Simulation summary

Task: estimate the DFT-PBEsol result for beta-Ga2O3 [C2/m] (+3% uniaxial strain along [100]).
Answer: energy relative to the unstrained cell 3.945 meV/atom and uniaxial stress, positive in tension 4.222 GPa

Q: What does DFT (LDA) give for ordered CdS0.2Te0.8 [R3m]?
A: The energy of formation is -0.4 eV/atom.

Task: estimate the DFT-PBE result for pyrite-type CdSe2 ((001) in-plane biaxial strain of +2%).
Answer: mean electron mass 0.43 m_e

Task: estimate the DFT-PBEsol result for ordered Sn0.1Si0.4Ge0.5 [R3m] ((0001) in-plane biaxial strain of +1%).
Answer: volume 23 Å³/atom

Task: estimate the DFT (r2SCAN) result for cubic Laves phase CaPt2.
Answer: volume 19 Å³/atom

Task: estimate the DFT-PBE result for LuNiFeO4 [R3m] ((0001) in-plane biaxial strain of -2%).
Answer: strain normal to the (0001) plane 1.981 %

Task: estimate the DFT-PBEsol result for ordered ZnS0.1Se0.8Te0.1 [Cm].
Answer: mean electron mass 0.10 m_e

Task: estimate the PW91 result for RuNi [R-3m] (+0.8% biaxial strain in the (0001) plane).
Answer: density of states within about 0.2 eV of the Fermi level 1.447 states/eV per atom, mean Fermi velocity 3.502 10⁵ m/s, energy relative to the unstrained cell 2.768 meV/atom and mean in-plane stress, positive in tension 4.181 GPa

Task: estimate the DFT (r2SCAN) result for HfGeO4 [P-4m2].
Answer: energy of formation -2.6 eV/atom

Task: estimate the DFT-PBEsol result for ordered In0.75Ga0.25As [R3m] (+1.6% biaxial strain parallel to (0001), zero out-of-plane strain).
Answer: energy relative to the unstrained cell 5.702 meV/atom and mean in-plane stress, positive in tension 2.052 GPa

Q: What does MACE-MPA-0 (machine-learned potential) give for ordered Ta0.5Nb0.5C [Cm]?
A: The energy of formation is -0.2 eV/atom.

Q: What does SevenNet-0 (machine-learned potential) give for CuAsF4 [Cmmm] (at 12 gigapascals)?
A: The volume is 12 Å³/atom.

Experimentally, LiBr (Fm-3m) has an optical gap of 7.2 eV (lowest absorption peak).
Task: estimate the B3PW91 result for wurtzite LiBr [P6_3mc].
Answer: calculated smallest direct gap 6.599 eV

Task: estimate the DFT-PBE result for NaPO3 [R-3c] ((0001) in-plane biaxial strain of -1.5%).
Answer: calculated band gap 3.4 eV

Q: What does DFT (LDA) give for ordered Sn0.25Si0.75 [P3m1] (lattice fixed to that of GeSi3)?
A: The density of states within about 0.2 eV of the Fermi level is 0.120 states/eV per atom.

Q: What does RPBE give for ordered Hf0.25Ti0.75O2 [P2/m] (+2.4% biaxial strain parallel to (001), zero out-of-plane strain)?
A: The calculated smallest direct gap is 1.853 eV.